GaS4Y6 in Cmcm; r²SCAN+rVV10; mean atomic volume 23 A^3/atom
BaCdSb2 in Pnma; r²SCAN+rVV10; mean atomic volume 32 A^3/atom
GeSiO4 in P3121; r2SCAN; mean atomic volume 13 A^3/atom
GeInTe3 in P-31m; rev-vdW-DF2; mean atomic volume 32 A^3/atom
Li2MnN2 in P-3m1; r²SCANh; mean atomic volume 8 A^3/atom
FeSiZr in Pnma; r2SCAN; mean atomic volume 15 A^3/atom
GeLaZn in P63/mmc; r2SCAN; mean atomic volume 23 A^3/atom
Bi2SSc3 in Immm; r2SCAN; mean atomic volume 24 A^3/atom
Ba2GdMoO6 in C2/m; r²SCAN+U; mean atomic volume 15 A^3/atom
AuSb3Zr2 in P-4m2; r2SCAN; mean atomic volume 23 A^3/atom
Ba4Nb14O23 in Cmmm; r2SCAN; mean atomic volume 13 A^3/atom [expt.: volume 13.10 Å³/atom (diffraction)]
O4TaV in I41md; r2SCAN; mean atomic volume 11 A^3/atom